Computed values

La2Ni2Ga3Al in Cmmm; MACE-MPA-0 (machine-learned potential) (remark: without LO-TO splitting); highest-frequency Γ mode without LO–TO splitting 300 cm^-1
HfWN2 in P-6m2; DFT-PBEsol (remark: without LO-TO splitting); highest-frequency Γ mode without LO–TO splitting 600 cm^-1
Ta2WMo3 in Amm2; EAM (force field) (remark: without LO-TO splitting); highest-frequency Γ mode without LO–TO splitting 245 cm^-1
CoPtNi in P3m1; DFT-PBEsol (remark: without LO-TO splitting); highest-frequency Γ mode without LO–TO splitting 282 cm^-1
CsTlClI in P4mm; PET-OMat-S (machine-learned potential) (remark: without LO-TO splitting); highest-frequency Γ mode without LO–TO splitting 115 cm^-1
Cd2Sn3O8 in C2/m; DFT-PBE (remark: without LO-TO splitting); highest-frequency Γ mode without LO–TO splitting 615 cm^-1
In3PSb2 in Imm2; DFT-PBEsol (remark: without LO-TO splitting); highest-frequency Γ mode without LO–TO splitting 300 cm^-1
In3NAsSb in P3m1; SevenNet-0 (machine-learned potential) (remark: without LO-TO splitting); highest-frequency Γ mode without LO–TO splitting 440 cm^-1
Li2ZnSi3 in P3m1; PET-OMat-S (machine-learned potential) (remark: without LO-TO splitting); highest-frequency Γ mode without LO–TO splitting 363 cm^-1
NaLaCd4P4 in P2/m; SevenNet-0 (machine-learned potential) (remark: without LO-TO splitting); highest-frequency Γ mode without LO–TO splitting 279 cm^-1
Hg2PBr in R3m; PBE+D4 (remark: without LO-TO splitting); highest-frequency Γ mode without LO–TO splitting 288 cm^-1
CoNiCu2 in I-4m2; EAM (force field) (remark: without LO-TO splitting); highest-frequency Γ mode without LO–TO splitting 301 cm^-1
MnFe2Ni9 in P-3m1; MEAM (force field) (remark: without LO-TO splitting); highest-frequency Γ mode without LO–TO splitting 309 cm^-1
Ga2Al2SiO8 in C2/m; MACE-MPA-0+D3(BJ) (machine-learned potential) (remark: without LO-TO splitting); highest-frequency Γ mode without LO–TO splitting 901 cm^-1
TiPdSi2 in Pmc2_1; DFT-PBEsol (remark: without LO-TO splitting); highest-frequency Γ mode without LO–TO splitting 426 cm^-1
LiSbSe2 in P4/nmm; PBE+D3(BJ) (remark: without LO-TO splitting); highest-frequency Γ mode without LO–TO splitting 254 cm^-1
Ti4HgPbC2 in P-6m2; DFT-PBEsol (remark: without LO-TO splitting); highest-frequency Γ mode without LO–TO splitting 630 cm^-1
GaAlNP in P3m1; DFT-PBEsol (remark: without LO-TO splitting); highest-frequency Γ mode without LO–TO splitting 543 cm^-1
VCr3B3C in Amm2; PET-OMat-S (machine-learned potential) (remark: without LO-TO splitting); highest-frequency Γ mode without LO–TO splitting 834 cm^-1
FeSbO4 in I4_1md; CHGNet 0.3.0 (machine-learned potential) (remark: without LO-TO splitting); highest-frequency Γ mode without LO–TO splitting 666 cm^-1
CoNiCu in Imm2; PET-OMat-S (machine-learned potential) (remark: without LO-TO splitting); highest-frequency Γ mode without LO–TO splitting 257 cm^-1
In5P4Sb in R3m; DFT-PBEsol (remark: without LO-TO splitting); highest-frequency Γ mode without LO–TO splitting 320 cm^-1
TiPdAlAs in Pmn2_1; PET-OMat-S (machine-learned potential) (remark: without LO-TO splitting); highest-frequency Γ mode without LO–TO splitting 303 cm^-1
CdMnTe2 in P-3m1; PET-OMat-S (machine-learned potential) (remark: without LO-TO splitting); highest-frequency Γ mode without LO–TO splitting 143 cm^-1
Pb4SnSe5 in I4/mmm; MACE-MPA-0 (machine-learned potential) (remark: without LO-TO splitting); highest-frequency Γ mode without LO–TO splitting 162 cm^-1 [measured: Pb0.8Sn0.2Se (alloy, Fm-3m): highest zone-centre phonon 49 cm⁻¹ (film, 300 K, infrared reflectance)]
Cd2Hg3ZnTe6 in Cm; MACE-MPA-0 (machine-learned potential) (remark: without LO-TO splitting); highest-frequency Γ mode without LO–TO splitting 151 cm^-1
MoCoSi in F-43m; SevenNet-0 (machine-learned potential) (remark: without LO-TO splitting); highest-frequency Γ mode without LO–TO splitting 292 cm^-1
MgHgZn2S4 in P3m1; PET-OMat-S (machine-learned potential) (remark: without LO-TO splitting); highest-frequency Γ mode without LO–TO splitting 367 cm^-1
In2Ga3As5 in C2; DFT-PBEsol (remark: without LO-TO splitting); highest-frequency Γ mode without LO–TO splitting 247 cm^-1 [measured: In0.4Ga0.6As (alloy, F-43m): highest zone-centre phonon 260 cm⁻¹ (far-infrared reflectivity)]
In2AlP2Sb in P-3m1; PET-MAD-S 1.6 (machine-learned potential) (remark: without LO-TO splitting); highest-frequency Γ mode without LO–TO splitting 272 cm^-1
CoAgAl2 in P4/mmm; PET-OMat-S (machine-learned potential) (remark: without LO-TO splitting); highest-frequency Γ mode without LO–TO splitting 351 cm^-1
Rb2CaHfSe4 in C2/m; PET-MAD-S 1.6 (machine-learned potential) (remark: without LO-TO splitting); highest-frequency Γ mode without LO–TO splitting 224 cm^-1